Simulation summary

1. D022 VAl3 [I4/mmm], Ir substituting for V, 1 in 9: DFT (r2SCAN) substitution energy -0.15 eV
2. tetragonal Mg4Bi2N [I4/mmm], (100) slab, film 8.7 angstroms in thickness: DFT (r2SCAN) mean distance to the nearest neighbour 2.388 Å, distance between the film's outermost nuclei 6.948 Å, shortest distance between two atoms 2.102 Å
3. tetragonal ScPt5Pd2 [I4/mmm], neutral Sc monovacancy, calculated in a cell of 32 atoms: DFT (r2SCAN) mean outward shift of the defect site's first shell of neighbours -0.056 Å, largest shift of a host atom 0.069 Å
4. double perovskite La2NiRuO6: MACE-MPA-0 (machine-learned potential) volume 12.6 Å³ per atom; vs measured: volume = 12.28 Å³/atom (diffraction)